[r2SCAN+rVV10] 1T-tantalum diselenide (remark: without LO-TO splitting): highest zone-center phonon = 268 cm-1
[r2SCAN-L] Ag4InSr (space group F-43m): density of states within about 0.2 eV of the Fermi level = 0.445 states/eV per atom
[PET-OMat-S (machine-learned potential)] As2PSc6Se3 (space group C2/m), +2.4% [100] uniaxial strain, lateral dimensions fixed: energy relative to the unstrained cell = 5.914 meV/atom, uniaxial stress, positive in tension = 3.761 GPa
[r2SCAN+SOC] SrScPt2Zn (space group F222): density of states within about 0.4 eV of the Fermi level = 0.509 states/eV per atom
[PET-OMAD-S (machine-learned potential)] IrCuIn4 (space group P4/mmm): bulk modulus = 88 GPa
[rVV10] Ge3S6Sb2 (space group R3m): elastic constant C33 = 37.62 GPa, elastic constant C44 = 20.57 GPa, Poisson's ratio (Hill average) = 0.290
[EV93] AsBaN4P (space group Cc): electron effective mass = 0.69 m_e
[rigid-ion Morse (force field)] ZrGeO4 (zirconium germanate) (space group Cmmm): volume = 11 Å³/atom [experiment: ZrGeO4 (I41/a): volume = 10.41 Å³/atom (diffraction)]
[HSE06] C6PbSi5 (space group P31m): calculated band gap = 3.0 eV
[r2SCAN] Si3Sn5 (space group Amm2): formation energy = 0.1 eV/atom
[PBEsol] Au8HfScZn2 (space group P-1), at 1.5 gigapascals (remark: without LO-TO splitting): highest zone-center phonon = 240 cm-1
[PBEsol] Cu6NbTi2 (space group P6/mmm): lowest optical phonon at the zone centre (negative if imaginary) = 93.85 cm⁻¹, resistivity from phonons at 300 K (in the basal plane) = 26.53 μΩ cm, resistivity from phonons at 300 K (along c) = 12.42 μΩ cm, electron-phonon coupling constant λ = 0.358, electrons' mean free path at 300 K = 6.305 nm
[PBEsol] Co2LaN2Sr (space group P-4m2), in the SrLaRh2N2 lattice: density of states within about 0.2 eV of the Fermi level = 0.781 states/eV per atom, spin polarisation near the Fermi level = -26.62 %, largest spin moment on one atom = 0.379 μB
[LDA] Zr2TiS2Se4 (space group P3m1): formation energy = -1.4 eV/atom
[PBEsol] P3SiTa2 (space group P-4m2), in the Hf2SiP3 lattice: resistivity at 300 K = 50 μΩ cm
[HSE06] BiIn6Pt3 (space group Cm): formation energy = -0.4 eV/atom